DFT results

1. Ca5Se4Te (I4/m), (001) surface, 11.9 Å film: GGA-PBEsol γ_surf 0.39 J/m^2
2. HfTi4N4 (I4/m, No. 87), neutral Ti on the Hf site (Ti_Hf), supercell of 36 atoms: OFR2 DOS near EF (about ±0.4 eV) 0.476 states/eV per atom
3. KEuSiS4 (P21/m), Al substituting for Si, 1 in 4: GGA-PBEsol (remark: doubtful) total magnetic moment per cell 26.48 μ_B
4. TiAlNb2C4 (C2/m, No. 12), (010)-oriented surface, thickness t = 4.6 Å: r²SCAN theoretical bandgap energy 0.00 eV
5. FeNb2S6, Se substituting for S (site 1 of 3) in a sheet, 1 in 18: HSEsol total magnetic moment per cell 7.997 μ_B, maximum atom-resolved spin moment 2.997 μ_B
6. CrRu3 (Imm2, No. 44), (100)-oriented surface, thickness t = 6.7 Å: r2SCAN+rVV10 (remark: doubtful) spin polarisation near the Fermi level 30.72 %, maximum atom-resolved spin moment 3.539 μ_B
7. Ti3Ta2Ru4Co (P4mm, No. 99): HISS theoretical bandgap energy 0.00 eV
8. 6H-Ba3CaRu2O9, neutral Ni at an interstitial site (Ni_i), supercell of 30 atoms: HSE06 (remark: not the ground state) theoretical largest energy gap near the Fermi level 1.863 eV, theoretical HOMO-LUMO gap 1.863 eV, total magnetic moment per cell 6 μ_B, maximum atom-resolved spin moment 1.611 μ_B
9. Fe2Pd8Al (C2/m, No. 12): HSE06 net magnetic moment μ 0.76 μB/atom
10. CdHg2Zn2Se5 (Imm2, No. 44), (010)-oriented surface, thickness t = 6.3 Å: PET-MAD-S 1.6 (machine-learned potential) γ_surf 0.36 J/m^2
11. Sn4GeTe5 (R-3m, No. 166), (11-20)-oriented surface, thickness t = 6.6 Å: mBEEF (remark: doubtful: the cells may differ in a second way, such as a distortion that only some of them made, so their differences needn't come from the stated change) EA 4.52 eV
12. ZrRuAl (Cmcm, No. 63), neutral Ru on the Al site (Ru_Al), supercell of 36 atoms: r²SCAN average outward displacement of the defect's nearest neighbors -0.008 Å, maximum change in position of a host atom 0.122 Å
13. NaCl-type PuSb, (001)-oriented surface, thickness t = 15.3 Å: mTASK net magnetic moment μ 2.51 μB/atom
14. Pb4Sn2Se3Te3 (P1, No. 1), neutral Sn on the Se site (Sn_Se) (site 1 of 3), vs. pure elements, 24 atoms/cell: HSE06 (remark: doubtful: it includes the strain energy of another functional's geometry) formation energy 2.58 eV
15. SrPd4Al8 (C2/m, No. 12), neutral Al vacancy (V_Al) (10-fold site), vs. pure elements, 26 atoms/cell: mBEEF (remark: doubtful: it includes the strain energy of another functional's geometry) formation energy 1.93 eV
16. Sc6RhTe2 (P31m, No. 157), neutral Sc on the Te site (Sc_Te), supercell of 27 atoms: r2SCAN+SOC DOS near EF (about ±0.4 eV) 0.925 states/eV per atom
17. beta-OsP4: HSE06 theoretical bandgap energy 2.03 eV; vs experiment: band gap = 0.6 eV (h, triclinic, powder, 450 to 500 K, thermal gap, twice the resistivity activation energy, resistivity vs temperature)
18. CrNi5 (P4/mmm, No. 123): LDA (remark: doubtful: it includes the strain energy of another functional's geometry) formation energy 0.02 eV per atom
19. L12 Fe3Ga: vdW-DF2 DOS near EF (about ±0.4 eV) 0.749 states/eV per atom, spin polarisation near the Fermi level -13.35 %, maximum atom-resolved spin moment 2.282 μ_B; vs experiment: Fe3Ga (Fm-3m): ordered moment = 1.7 μB (for Fe)
20. Ti3In (Pm-3m, No. 221), (111)-oriented surface, thickness t = 11.9 Å: HSE03 theoretical bandgap energy 0.00 eV
21. SrMn2Si2 (Fmmm, No. 69): GGA-PBEsol aggregate compressional wave velocity VP 5.677 km s⁻¹, S-wave velocity of the polycrystalline material 3.480 km s⁻¹, ΘD (elastic) 445.0 K
22. TaPd8 (I4/mmm, No. 139), (100)-oriented surface, thickness t = 16.5 Å: r²SCAN workfunction 4.66 eV
23. La4Te2SeS (P2/m), neutral O interstitial, 32-atom cell: HISS DOS near EF (about ±0.4 eV) 0.372 states/eV per atom
24. Ir2Co (I4/mmm, No. 139), (101)-oriented surface, thickness t = 10.3 Å: HSE06 (remark: doubtful: it includes the strain energy of another functional's geometry) γ_surf 2.69 J/m^2